DFT results

According to PBEsol+U, fluorite O₂Pr (at 12 GPa) (remark: without LO-TO splitting) has an ω_max(Γ) of 668 cm-1.

According to PBEsol, Janus SSeSn in P3m1, no. 156 (remark: doubtful: it includes the strain energy of another functional's geometry) has an energy relative to the Cc phase of -93.89 meV/atom.

At the r2SCAN+rVV10 level, FeO₆Pb₂Ta in Pmm2, no. 25 (remark: not the ground state) shows a N(E) within ~0.2 eV of E_F of 0.099 states/eV per atom, a spin polarisation in the vicinity of the Fermi level of -58.10 % and a largest local spin magnetic moment μ_spin of 4.105 Bohr magnetons. Experiment gives FeO6Pb2Ta (alloy, R3m) an ordered moment of 3.08 μB (for Fe, 10 K, neutron powder diffraction).

At the PBE level, TaNb2Ru9 in P4/mmm (-1.6% uniaxial strain along [110]) shows an atomic volume of 14.7 Å^3/atom.

According to r2SCAN, CoNi₄Pt₃Si₈ in Pm, no. 6 (remark: doubtful: it includes the strain energy of another functional's geometry) has an E_f of -0.55 eV per atom.

According to PBEsol, LaMg₂O₆Ta in R3̄, no. 148 (+1% biaxial strain in the (0001) plane) has an atomic volume of 12.9 Å^3/atom.

At the PBE0@PBE level, PbZrO2Se in P4mm shows a calculated min. direct gap of 3.917 eV.

At the PBEsol level, lithium niobate-type FeO₃Ti shows an a-axis length of 5.038 Å, a lattice parameter c of 13.79 Å, a ρ_calc of 4.985 g/cc and an average nearest-neighbor distance ⟨d_NN⟩ of 1.921 Å. When it is measured, a = 5.124, c = 13.747 Å (LiNbO3-type, hexagonal setting, synchrotron powder XRD) and the density is 4.9 g/cm³ (wangdaodeite (LiNbO3 type)).

According to r2SCAN, BrPV₂ in Amm2, no. 38 has a net magnetic moment μ of 0.00 Bohr magnetons per atom.

According to vdW-DF-cx, Cd₂MgS₃ in P3m1, no. 156 has a calculated min. direct gap of 1.505 eV.

At the PBEsol level, Co₅Y in P6/mmm, no. 191 (-2.25% uniaxial strain along [0001], other dimensions held) (remark: doubtful) shows an E_strained − E_unstrained of 7.090 meV/atom.

According to CHGNet 0.3.0+D3(BJ) (machine-learned potential), tetragonal BaO₃Ti in P4mm, no. 99 (+0.75% biaxial strain in the (100) plane) has an E_strained − E_unstrained of 0.944 meV/atom and a mean in-plane stress σ_∥ (positive = tensile) of 1.487 GPa.

At the PBE+D3(BJ) level, Sn3S4Se2 in P-3m1 (remark: without LO-TO splitting) shows an ω_max(Γ) of 338 cm-1.

According to PBEsol, HfNbO₄ in R3̄m, no. 166 has a ρ_calc of 8.988 g/cc, an average nearest-neighbor distance ⟨d_NN⟩ of 2.153 Å, an a-axis length of 3.514 Å, a lattice parameter c of 17.38 Å and an average Nb-site bond length (8 nearest neighbors) of 2.150 Å.

According to PET-OMat-S (machine-learned potential), C15 LaNi₂ (+0.5% biaxial strain in the (110) plane) has an E_strained − E_unstrained of 0.322 meV/atom and a mean in-plane stress σ_∥ (positive = tensile) of 0.619 GPa.

At the optB88-vdW level, C₂K₂Pt in P3̄m1, no. 164 shows an atomic volume of 23.8 Å^3/atom.